With PBE0@PBE, we obtain for HInO2(100) surface (space group No. 31) (t_film = 4.9 Å) a computed E_gap of 4.00 eV. Measurements on HInO2 (Pmn21) find an optical gap of 3.7 eV (at an unstated temperature, by diffuse reflectance, on a powder).
With rVV10, we obtain for Al3RhRu2 (space group No. 164) a computed E_gap of 0.00 eV.
With HSE06@PBE, we obtain for GeSi2N4(010) surface (space group No. 11) (t_film = 7.4 Å) a computed E_gap of 2.25 eV.
Calculations on a sheet of HfSSe (space group P2/m) (1 layer) with GLLB-SC yield a computed E_gap of 1.37 eV.